[DFT-PBE] α-quartz SiO2 (P3_121), +0.5% (0001) biaxial strain: V/N = 13 Å³/atom [expt.: unstrained SiO2 (P3121): volume 12.58 Å³/atom (diffraction)]
[DFT-PBE] BAl2As3 (P3m1): V/N = 20 Å³/atom
[DFT (LDA)] K4ZnAs2 (R-3m), at 1.5 GPa: V/N = 31 Å³/atom [expt.: K4ZnAs2 (R-3m) at ambient pressure: volume 36.67 Å³/atom (293 K, diffraction)]
[DFT-PBEsol] Na2ClF (P4/mmm): V/N = 18 Å³/atom
[DFT (LDA)] alpha-Ti (P63/mmc): V/N = 16 Å³/atom [expt.: volume 17.66 Å³/atom (diffraction)]
[DFT-PBEsol] ZnSiN2 (R-3m), -1% (11-20) biaxial strain: V/N = 8 Å³/atom
[DFT (LDA)] TaWMo2 (Fm-3m): V/N = 16 Å³/atom
[DFT (r2SCAN)] vacancy-ordered double perovskite Cs2SnCl6 (Fm-3m): V/N = 32 Å³/atom [expt.: volume 30.77 Å³/atom (diffraction)]
[PET-OMAD-S (machine-learned potential)] TiSiC2 (P3m1), uniaxially strained by -2% along [0001]: V/N = 12 Å³/atom
[r²SCAN+D3(BJ)-ATM] Mo3NbN4 (P4/mmm): V/N = 10 Å³/atom
[DFT (LDA)] ZnTe, +0.5% (001) biaxial strain: V/N = 27 Å³/atom [expt.: unstrained ZnTe (F-43m): volume 28.22 Å³/atom (diffraction)]
[PET-OMAD-S (machine-learned potential)] bcc Li, at 3 GPa: V/N = 17 Å³/atom [expt.: Li (Im-3m) at ambient pressure: volume 21.61 Å³/atom (293 K, diffraction)]
[PET-MAD-S 1.6 (machine-learned potential)] InAlN2 (R3m), -1% (0001) biaxial strain: V/N = 13 Å³/atom
[DFT-PBEsol] Ge5Si (P3m1), +1.5% biaxial strain in the (11-20) plane: V/N = 23 Å³/atom
[DFT (LDA)] hcp Cd, at 1 GPa: V/N = 20 Å³/atom [expt.: Cd (P63/mmc) at ambient pressure: volume 21.59 Å³/atom (diffraction)]
[WC] TaW2N3 (P-62m): V/N = 10 Å³/atom
[PET-OMat-S (machine-learned potential)] GaAlN2 (P4/mmm): V/N = 9 Å³/atom
[DFT-PBEsol] ScGaN2 (P3m1): V/N = 13 Å³/atom
[DFT (r2SCAN)] β-NaN3, uniaxially strained by +3% along [11-20] (remark: doubtful: the cells may differ in a second way, such as a distortion that only some of them made, so their differences needn't come from the stated change): V/N = 14 Å³/atom
[DFT-PBEsol] fcc Ba: V/N = 58 Å³/atom [expt.: Ba (Im-3m): volume 62.50 Å³/atom (5 K, diffraction)]
[PBEsol+D3(BJ)] Cu3OI (Pm-3m): V/N = 14 Å³/atom
[DFT (r2SCAN)] CrB-type CaSi, at 2 GPa: V/N = 23 Å³/atom [expt.: CaSi (Cmcm) at ambient pressure: volume 24.22 Å³/atom (diffraction)]
[GFN1-xTB (tight binding)] cubic BAs (F-43m), +1.2% biaxial strain in the (001) plane: V/N = 13 Å³/atom [expt.: unstrained BAs (F-43m): volume 13.63 Å³/atom (diffraction)]
[DFT-PBE] VNbCN (R3m): V/N = 10 Å³/atom
[DFT (LDA)] CaMg2Bi2 (P-3m1): V/N = 29 Å³/atom [expt.: volume 29.57 Å³/atom (173 K, diffraction)]
[PBE+D3(BJ)] rock-salt CaTe (Fm-3m): V/N = 31 Å³/atom [expt.: volume 31.93 Å³/atom (diffraction)]
[DFT-PBEsol] InSc2N3 (P3m1): V/N = 15 Å³/atom
[SCC-DFTB (tight binding)] diamond cubic Si (Fd-3m), at 8 GPa: V/N = 19 Å³/atom [expt.: Si (Fd-3m) at ambient pressure: volume 20.02 Å³/atom (298 K, diffraction)]
[DFT-PBEsol] Mg3ZnO4 (I4/mmm), +3.6% (001) biaxial strain: V/N = 10 Å³/atom
[GFN1-xTB (tight binding)] 2H-SiC (P6_3mc), at 6 GPa: V/N = 11 Å³/atom [expt.: SiC (P63mc) at ambient pressure: volume 10.34 Å³/atom (diffraction)]
[DFT (r2SCAN)] CdO (Fm-3m): V/N = 13 Å³/atom [expt.: volume 12.94 Å³/atom (diffraction)]
[DFT (LDA)] YGa2 (P6/mmm): V/N = 20 Å³/atom [expt.: volume 21.10 Å³/atom (diffraction)]